## niningerite (MgS), (001) facet, t_film = 5.2 Å
HSE06@PBE results
calculated Eg^dir: 4.429 eV

## Sb₂Se₃ (Pnma, orthorhombic), two-dimensional structure, 2 ML
HSE06@PBE results
calculated Eg^dir: 1.332 eV
lab value: bulk Sb2Se3 (orthorhombic, Pnma): smallest direct gap = 1.17 eV (298 K)

## Sn₃SSe₅ (Cm, monoclinic), two-dimensional structure, 2 ML
r2SCAN+D3(BJ) results
calculated Eg^dir: 1.069 eV
lab value: bulk Sn3SSe5 (alloy, P-3m1): optical gap = 1.41 eV (300 K, piezoreflectance)

## HfTiO4 (P21), (100) surface, 9.7 Å film
AM05 results
calculated Eg^dir: 2.349 eV

## Ga₅AsSb₄ (100) surface (Imm2, orthorhombic), t_film = 4.3 Å
WC results
calculated Eg^dir: 1.375 eV
lab value: bulk GaAs0.2Sb0.8 (alloy, F-43m): band gap = 0.68 eV (polycrystal, 300 K, optical)

## AlInSc₃N₅ (010) surface (Imm2, orthorhombic), t_film = 4.5 Å
vdW-DF results
calculated Eg^dir: 1.263 eV

## SnF₄ (I4/mmm, tetragonal), two-dimensional structure, 3 ML
HSE06@PBE results
calculated Eg^dir: 5.897 eV

## MgNaF₃ (Pnma, orthorhombic)
DFT-PBEsol results
calculated Eg^dir: 6.863 eV

## GeSb2Se4 (R3m), sheet, 1 layer
DFT-PBE results
remark: doubtful: the gap is so narrow that the bands may be crossed or inverted
calculated Eg^dir: 0.392 eV

## BiSb (11-20) surface (R3m, rhombohedral), t_film = 6.6 Å
DFT (LDA) results
remark: doubtful: the gap is so narrow that the bands may be crossed or inverted
calculated Eg^dir: 0.261 eV

## Cd₄S₃Se (Cm, monoclinic)
PBE0@PBE results
calculated Eg^dir: 2.488 eV

## ferroelectric NbLiO₃ (11-20) surface, t_film = 7.8 Å
DFT (LDA) results
calculated Eg^dir: 2.924 eV
lab value: bulk NbLiO3 (R3c): smallest direct gap = 4.0 eV (single crystal, 298 K, direct transition)

## BiSbTe₃ (R3m, rhombohedral), two-dimensional structure, 3 ML
PBE+D3(BJ) results
calculated Eg^dir: 0.355 eV

## AlRbO₂ (Pna2₁, orthorhombic)
HSE06@PBE results
calculated Eg^dir: 5.369 eV

## Al₂CS (11-20) surface (P3m1, trigonal), t_film = 6.9 Å
DFT-PBE results
calculated Eg^dir: 1.625 eV

## 2H-AlN (11-20) surface, t_film = 9.3 Å
DFT-HSE06 results
calculated Eg^dir: 4.229 eV
lab value: bulk AlN (P63mc): band gap = 6.0 eV (direct)

## SbPO₄ (010) surface (P2₁/m, monoclinic), t_film = 18.2 Å
DFT-PBEsol results
calculated Eg^dir: 3.729 eV

## InAlN2, (11-20) film, about 8 Å thick (on the ordered crystal's own axes)
DFT-PBE results
calculated Eg^dir: 1.111 eV

## InN (F-43m), (110) surface, 8.9 Å film
DFT-HSE06 results
calculated Eg^dir: 1.147 eV
lab value: bulk InN (zincblende, F-43m): band gap = 0.61 eV (direct)

## CdSnSeTe (11-20) surface (R3m, rhombohedral), t_film = 8.7 Å
DFT-PBEsol results
calculated Eg^dir: 1.175 eV

## rock-salt MgO (110) surface, t_film = 11.9 Å
DFT-PBE results
calculated Eg^dir: 2.182 eV
lab value: bulk MgO (rock-salt, Fm-3m): band gap = 7.8 eV (approximate)

## tetragonal InAgSe₂ (110) surface, t_film = 8.6 Å
r2SCAN+D3(BJ)-ATM results
calculated Eg^dir: 1.454 eV
lab value: bulk InAgSe2 (chalcopyrite, I-42d): band gap = 1.2 eV (298 K)

## MoSSe (C2/m, monoclinic)
PBE+D3(BJ) results
calculated Eg^dir: 1.329 eV

## MoWSe₄ (Pmma, orthorhombic)
HSE06@PBE results
calculated Eg^dir: 1.474 eV
lab value: MoWSe4 (alloy, P63/mmc): smallest direct gap = 1.56 eV (optical absorption at room temperature)

## Sb₂S₃ (P-3m1, trigonal)
DFT (LDA) results
remark: doubtful: the gap is so narrow that the bands may be crossed or inverted
calculated Eg^dir: 0.108 eV
lab value: Sb2S3 (Pnma): smallest direct gap = 1.72 eV (single crystal, optical absorption)

## 3R-MoSe₂, two-dimensional structure, 2 ML
HSE06@PBE results
calculated Eg^dir: 2.100 eV
lab value: bulk MoSe2 (P63/mmc): smallest direct gap = 1.47 eV (single crystal, optical absorption)

## GaInS₂ (100) surface (Pmn2₁, orthorhombic), t_film = 3.8 Å
rev-vdW-DF2 results
calculated Eg^dir: 1.348 eV

## NaPF6 (Fm-3m), (001) surface, 11.7 Å film
PBE0@PBE results
calculated Eg^dir: 10.28 eV

## BiNaO₂ (001) surface (C2/c, monoclinic), t_film = 7.2 Å
DFT-PBE results
calculated Eg^dir: 1.350 eV

## Ge₂N₂O (110) surface (Imm2, orthorhombic), t_film = 5.9 Å
DFT-HSE06 results
calculated Eg^dir: 3.004 eV

## tetragonal YOF (100) surface, t_film = 3.8 Å
HSE06@PBE results
calculated Eg^dir: 6.016 eV
lab value: bulk YOF (R-3m): band gap = 7.2 eV (powder)

## rock-salt PbS (001) surface, t_film = 5.9 Å
DFT-PBE results
calculated Eg^dir: 1.643 eV
lab value: bulk PbS (rocksalt, Fm-3m): smallest direct gap = 0.41 eV (300 K)